Crystal  Symmetry  System  Theory  Remark  Result  experiment
Mg3Ni2Y  P6/mmm  -  r²SCAN  -  average DOS within approximately ±0.2 eV of the Fermi level 0.592 states/eV per atom  -
La5Sn4  C2/m  -  HISS  -  average DOS within approximately ±0.2 eV of the Fermi level 0.507 states/eV per atom  -
C2La3Si2  I4/mmm  -  HSE06  -  average DOS within approximately ±0.2 eV of the Fermi level 0.563 states/eV per atom  -
Ti4NiAg  P4/mmm  +2% biaxial strain in the (110) plane  r²SCAN+rVV10  -  average DOS within approximately ±0.2 eV of the Fermi level 0.696 states/eV per atom; energy difference ΔE with respect to the unstrained lattice 5.998 meV per atom; direction-averaged in-plane stress σip (positive for tension) 3.005 GPa  -
In2NAs  P3m1  -  LDA  -  average DOS within approximately ±0.2 eV of the Fermi level 0.231 states/eV per atom  -
AlNi4U  F-43m  (001) in-plane biaxial strain of +1%  r²SCAN+rVV10  -  average DOS within approximately ±0.2 eV of the Fermi level 1.200 states/eV per atom; energy difference ΔE with respect to the unstrained lattice 1.837 meV per atom; direction-averaged in-plane stress σip (positive for tension) 2.163 GPa  -
LaNiGa3  I4mm  +1.5% uniaxial strain along [001]  LDA  -  average DOS within approximately ±0.2 eV of the Fermi level 0.514 states/eV per atom  -
Ru3Ga2B2  Cmmm  -  PBEsol  -  average DOS within approximately ±0.2 eV of the Fermi level 0.446 states/eV per atom  -
half-Heusler RhSbU  -  -  HSE06  -  average DOS within approximately ±0.2 eV of the Fermi level 1.292 states/eV per atom; DOS spin polarization near EF 94.57 %; highest spin moment of any atom 2.058 Bohr magnetons  -
Au2Sc2Zn3  C2/m  (100) in-plane biaxial strain of +1.2%  GAM  -  average DOS within approximately ±0.2 eV of the Fermi level 0.534 states/eV per atom  -
Co2FeNPt  P4/mmm  (001) in-plane biaxial strain of -1%  TPSS  -  average DOS within approximately ±0.2 eV of the Fermi level 0.613 states/eV per atom; DOS spin polarization near EF -62.29 %; highest spin moment of any atom 2.592 Bohr magnetons  -
NbRh  P4/mmm  -  r²SCAN  -  average DOS within approximately ±0.2 eV of the Fermi level 0.783 states/eV per atom; avg. Fermi velocity vF 6.376 10⁵ m/s; shear modulus (VRH average) 81.76 GPa; VRH-averaged elastic modulus E 220.1 GPa; elastic modulus C11 380.9 GPa; elastic modulus C12 136.7 GPa  -
PSeU  P4/nmm  -  LDA  -  average DOS within approximately ±0.2 eV of the Fermi level 2.098 states/eV per atom; DOS spin polarization near EF 74.36 %; highest spin moment of any atom 1.834 Bohr magnetons  ordered moment = 1.35 μB (for U, 4 K, neutron powder diffraction)
LaPdCuLi  R3m  +2.4% shear strain between [11-20] and [1-100]  r²SCAN  -  average DOS within approximately ±0.2 eV of the Fermi level 0.453 states/eV per atom; avg. Fermi velocity vF 4.648 10⁵ m/s; energy difference ΔE with respect to the unstrained lattice 0.966 meV per atom; shearing stress 0.626 GPa  -
ordered CaIn0.5Ga0.5N  P4mm  -  LDA  -  average DOS within approximately ±0.2 eV of the Fermi level 0.139 states/eV per atom  -
AuCu4Hf  F-43m  -  SCAN  -  average DOS within approximately ±0.2 eV of the Fermi level 0.492 states/eV per atom  -
VCr2MgB4  Pmmm  -  r²SCAN  -  average DOS within approximately ±0.2 eV of the Fermi level 0.403 states/eV per atom; shear modulus (VRH average) 176.1 GPa; VRH-averaged elastic modulus E 407.7 GPa; Poisson's ratio (Voigt–Reuss–Hill average) 0.158; longitudinal wave velocity of the polycrystalline aggregate 9.338 km/s; aggregate shear-wave velocity VS 5.953 km/s  -
Mo5NbW4  P4/mmm  using the Ta4NbMo5 cell parameters  r²SCAN  doubtful  average DOS within approximately ±0.2 eV of the Fermi level 0.561 states/eV per atom  -
Cu6GeIn  P4/mmm  -  vdW-DF  -  average DOS within approximately ±0.2 eV of the Fermi level 0.285 states/eV per atom  -
Co2PtSi4Ti  Pm  -  PBEsol  -  average DOS within approximately ±0.2 eV of the Fermi level 0.597 states/eV per atom  -
ordered Cd0.4Hg0.6S0.4Te0.6  Imm2  pressurized to 6 GPa  r²SCAN  -  average DOS within approximately ±0.2 eV of the Fermi level 0.317 states/eV per atom  -
TaPt2S4Te2  C2/m  +4.5% biaxial strain in the (001) plane  PBEsol  -  average DOS within approximately ±0.2 eV of the Fermi level 0.529 states/eV per atom; energy difference ΔE with respect to the unstrained lattice 35.17 meV per atom; direction-averaged in-plane stress σip (positive for tension) 5.664 GPa  -
CoCuAs  P4/nmm  -  LDA  -  average DOS within approximately ±0.2 eV of the Fermi level 0.875 states/eV per atom; highest spin moment of any atom 0.000 Bohr magnetons  -
Pb3SeSi  Imma  using the Ba3SiSe cell parameters  TM  -  average DOS within approximately ±0.2 eV of the Fermi level 0.629 states/eV per atom  -